Calculated properties

DFT (LDA) run on NaCl-type silver(I) chloride finished: mean clamped-ion dielectric constant = 5.869, direction-averaged n(0) = 2.423, birefringence Δn (n_e − n_o) = 0.000 [expt.: electronic permittivity 4 (table mostly at 300 K), refractive index 2]
optB86b-vdW run on Ge5S2Se3 in Immm, #71 (remark: doubtful: it includes the strain energy of another functional's geometry) finished: E_form = -0.32 eV atom⁻¹
PBEsol+U run on tungsten titanium oxide WTi3O8 in Cm, #8, -2.4% biaxial strain in the (001) plane (remark: doubtful: the cell's symmetry or starting geometry may have kept it from a lower structure) finished: DOS near E_F (about ±0.4 eV) = 0.297 states/eV per atom
DFT (PBEsol) run on barium strontium titanium oxide BaSr2Ti3O9 in P4/mmm, #123, +3% uniaxial strain along [110] finished: reciprocal of the direction-averaged inverse hole effective mass = 1.176 mₑ, strain energy per atom = 9.139 meV atom⁻¹, uniaxial normal stress (compression negative) = 8.238 GPa
DFT (r2SCAN) run on Nb2Ta3Ru3 intermetallic in R-3m, #166, at 12 GPa finished: DOS near E_F (about ±0.2 eV) = 0.824 states/eV per atom
PBE+D3(BJ) run on Sn4S3Se5 in Cm, #8, Cm order with 46% unlike pairs finished: volume = 24.5 Å³/atom
SCAN run on niobium selenide Nb2Se5 in I4/mmm, #139 finished: DOS near E_F (about ±0.2 eV) = 0.490 states/eV per atom
DFT (PBEsol) run on Ce2SbBi in R-3m finished: crystal density = 8.039 g cm⁻³, ⟨d_NN⟩ = 3.147 angstrom, lattice parameter a = 4.466 angstrom, c lattice constant = 21.92 angstrom, average distance from the Ce site to its 6 nearest neighbors = 3.160 angstrom
Stillinger-Weber (force field) run on Mo2SSe3, 2D sheet, -0.75% biaxial strain in its plane finished: strain energy per atom = 1.439 meV atom⁻¹, mean normal membrane stress (tension positive) = -1.017 N/m
rigid-ion Morse (force field) run on ZnMgGe2O6 in Cm, #8 (remark: without LO-TO splitting) finished: ω_max(Γ) = 888 cm-1
DFT (PBEsol) run on SiGe in P3m1, #156 finished: volume = 21.5 Å³/atom
DFT (PBE) run on C11b tungsten disilicide finished: volume = 13.7 Å³/atom [expt.: volume 13.48 Å³/atom (diffraction)]